{"compound": "2H-zinc sulfide", "system": "(0001) plane strained biaxially by -2.4%", "lab value": "unstrained ZnS (P63mc): volume 19.81 Å³/atom (diffraction)", "method": "GGA-PBE", "volume [Å³/atom]": 19.5}
{"compound": "Pt2AuAg", "space_group": "P2/m", "method": "revPBE", "density of states within about 0.2 eV of the Fermi level [states/eV per atom]": 0.505, "mean Fermi velocity [10⁵ m/s]": 6.185}
{"compound": "Sc4AlN5", "space_group": "R-3m, #166", "method": "GGA-PBEsol", "volume [Å³/atom]": 10.6}
{"compound": "TiO2", "space_group": "Fd-3m", "lab value": "TiO2 (rutile, P42/mnm): highest zone-centre phonon 826 cm⁻¹ (B2g, highest Raman-active mode)", "method": "GGA-PBEsol", "remark": "without LO-TO splitting", "highest zone-center phonon frequency [cm-1]": 994}